Simulation summary

- WMoSe4 (P-6m2), +1.2% biaxial strain in the (0001) plane: GFN1-xTB (tight binding) V/N 19.8 Å3/atom
- Pb4InPdY2 (#123): PBEsol V/N 24.5 Å3/atom
- AlInP2 (#160), +1.2% axial strain in the [11-20] direction: r²SCAN V/N 23.2 Å3/atom
- Ag2ClF (#123): PBEsol V/N 17.4 Å3/atom
- SnSi4C5 (#156), pressurized to 1.5 GPa: PBEsol V/N 11.3 Å3/atom
- NbTa3O10 (#38), pressurized to 3 GPa: PBEsol V/N 16.6 Å3/atom
- Mo2W2ZrHf (#44), +0.75% biaxial strain parallel to (001): PBEsol V/N 18.0 Å3/atom
- NbSiC2 (#186): r²SCAN V/N 12.3 Å3/atom
- orthorhombic perovskite strontium zirconium oxide (#62), -1% axial strain in the [010] direction: rigid-ion Morse (force field) V/N 13.9 Å3/atom; vs experiment: unstrained SrZrO3 (Pnma): volume = 13.79 Å³/atom (diffraction)
- scandium orthotantalate (ScTaO4) (#115): PBE V/N 10.8 Å3/atom
- BaHfMoO6 (F-43m): PBE V/N 14.6 Å3/atom
- Al3As2Sb (#156): PBE V/N 25.8 Å3/atom
- C49 titanium disilicide, -0.75% axial strain in the [010] direction: PET-OMat-S (machine-learned potential) V/N 14.3 Å3/atom; vs experiment: unstrained TiSi2 (Fddd): volume = 14.14 Å³/atom (diffraction)
- GaAl3Cd2S8 (#5), +1.5% biaxial strain parallel to (010): PET-OMAD-S (machine-learned potential) V/N 22.3 Å3/atom
- Cd2MgSSe2 (#44), -3.6% biaxial strain parallel to (001): PET-OMAD-S (machine-learned potential) V/N 25.6 Å3/atom
- strontium titanium oxide (SrTiO3) (#160): PBE+U V/N 12.4 Å3/atom; vs experiment: SrTiO3 (Pm-3m): volume = 11.91 Å³/atom (diffraction)
- α-LiSiNO, -3.6% axial strain in the [010] direction: PBE V/N 9.8 Å3/atom
- praseodymium oxide chloride (PrOCl) (#129): PET-OMat-S (machine-learned potential) V/N 19.3 Å3/atom; vs experiment: volume = 18.63 Å³/atom (diffraction)
- shandite-type In2Ni3S2: LDA V/N 15.1 Å3/atom
- AlIn5P6 (#6), -1% biaxial strain parallel to (001): PBE V/N 25.0 Å3/atom
- ZnHgTe2 (#156): Stillinger-Weber (force field) V/N 30.9 Å3/atom
- InGa2AlP4 (P-4m2), +3% uniaxial strain along [001]: PBEsol V/N 21.7 Å3/atom
- epsilon-iron monosilicide: PBE V/N 11.0 Å3/atom
- NaLiNb2O6 (R3), +1.5% biaxial strain in the (0001) plane: PBE V/N 12.0 Å3/atom
- NiY6I10 (#2), +1.5% axial strain in the [001] direction: PET-OMat-S (machine-learned potential) V/N 38.9 Å3/atom; vs experiment: unstrained NiY6I10 (P-1): volume = 36.06 Å³/atom (293 K, diffraction)
- SnGeO4 (#31), -1% biaxial strain parallel to (010): rigid-ion Morse (force field) V/N 10.5 Å3/atom
- HfSn3F10 (#47), pressurized to 3 GPa: PET-OMAD-S (machine-learned potential) V/N 12.9 Å3/atom
- SnZrS4 (#164): rev-vdW-DF2 V/N 22.7 Å3/atom
- B2 rhodium aluminide (#221), pressurized to 10 GPa: r²SCAN V/N 12.7 Å3/atom
- Ni3Sn2Bi2 (C2/m), +4.5% biaxial strain in the (001) plane: PBEsol (remark: doubtful: the cell's symmetry or starting geometry may have kept it from a lower structure) V/N 19.9 Å3/atom
- In3Pt2 (#164): MS2 V/N 19.8 Å3/atom
- Ni (Fm-3m): PBEsol V/N 10.4 Å3/atom; vs experiment: volume = 10.94 Å³/atom (293 K, diffraction)